Computed values

ordered Hf₀.₅Zr₀.₅Se₂, freestanding sheet, +1.2% uniaxial strain in its plane, at right angles to a shortest lattice vector by GLLB-SC (remark: doubtful) → mean electron mass 0.35 electron masses
CuGeO₂ (Cmc2₁) by rev-vdW-DF2 → density of states within about 0.2 eV of the Fermi level 0.306 states/eV per atom
BiPtSr (P6̄m2), at 2 GPa by MACE-MPA-0 (machine-learned potential) → volume 27 Å³ per atom
CGe₂Si₉ (P3m1) by PET-MAD-S 1.6 (machine-learned potential) → energy of formation 0.2 eV per atom
CdPb₂SeTe₂ (P3m1) by DFT-PBEsol → energy of formation -0.2 eV per atom
CuZr (Cm), -2.4% biaxial strain in the (100) plane by MACE-MPA-0 (machine-learned potential) → volume 18 Å³ per atom
In2CO (P3m1) by DFT-PBEsol → density of states within about 0.2 eV of the Fermi level 0.191 states/eV per atom, mean Fermi velocity 4.296 10⁵ m/s
C₂HfSi (P3m1) by DFT-PBEsol → density 7.385 g/cm³, mean distance to the nearest neighbour 1.971 Å, lattice constant a 3.313 Å, lattice constant c 21.82 Å, mean distance from the Hf site to its 4 nearest neighbours 2.110 Å
MnP-type NiSi (Pnma) by PW91 → volume 12 Å³ per atom [lab value: volume 12.15 Å³/atom (diffraction)]
ordered HfSTe₀.₅Se₀.₅ (P3m1), +1.2% biaxial strain in the (0001) plane by PBE+D3(BJ) → volume 24 Å³ per atom
Ag₂PbTe₄Zr (Cmm2), on the lattice of BaAg2ZrTe4 by DFT-PBE → mean electron mass 1.60 electron masses
MgCd4O5 (Cm), +2% uniaxial strain along [010] by DFT-PBEsol → lattice constant a 11.62 Å, lattice constant b 3.549 Å, lattice constant c 8.565 Å, density 6.052 g/cm³, mean distance to the nearest neighbour 2.103 Å, shortest distance from O to its first shell of neighbours 1.973 Å
SnGe (F-43m) by MS2 (remark: doubtful) → density of states within about 0.2 eV of the Fermi level 0.018 states/eV per atom
GeSc (Cmcm) by DFT-PBEsol → density of states within about 0.2 eV of the Fermi level 0.518 states/eV per atom, mean Fermi velocity 4.397 10⁵ m/s
AgCuSn (I4/mmm), -1% uniaxial strain along [110] by DFT-PBE → density of states within about 0.2 eV of the Fermi level 0.335 states/eV per atom, energy relative to the unstrained cell 0.469 meV/atom, uniaxial stress, positive in tension -0.680 GPa
La₂MnO₆V (P2₁/c) by PBE+U → volume 13 Å³ per atom
Al₃B₅P₈ (P3m1) by PBE+D3(BJ) → density of states within about 0.4 eV of the Fermi level 0.210 states/eV per atom
Bi₂S₃ (R3̄m), -0.75% biaxial strain in the (0001) plane by PET-MAD-S 1.6+D3(BJ) (machine-learned potential) → lowest optical phonon at the zone centre (negative if imaginary) 41.45 cm⁻¹
VMoO5 (I4mm), on the lattice of HfMoO5 by WC → density of states within about 0.2 eV of the Fermi level 0.377 states/eV per atom
InSe, sheet, +1% biaxial strain in its plane by DFT-PBE → mean distance to the nearest neighbour 2.692 Å, height between the outermost atoms 5.338 Å, shortest distance from In to its first shell of neighbours 2.692 Å, longest distance from In to its first shell of neighbours 2.829 Å
SrCdAsI (Pmm2) by DFT-PBEsol (remark: without LO-TO splitting) → top optical phonon 235 cm⁻¹
C₂SiTa (R3m) by PET-MAD-S 1.6 (machine-learned potential) → shear modulus (Hill average) 107.2 GPa, Young's modulus (Hill average) 274.3 GPa, elastic constant C11 370.7 GPa, elastic constant C12 91.30 GPa, elastic constant C13 134.1 GPa, elastic constant C33 413.0 GPa
TaRu2Ag (Fm-3m), at 20 GPa by DFT-PBEsol → density of states within about 0.2 eV of the Fermi level 1.182 states/eV per atom, mean Fermi velocity 3.396 10⁵ m/s
BiSb (R3m) by DFT (r2SCAN) → volume 34 Å³ per atom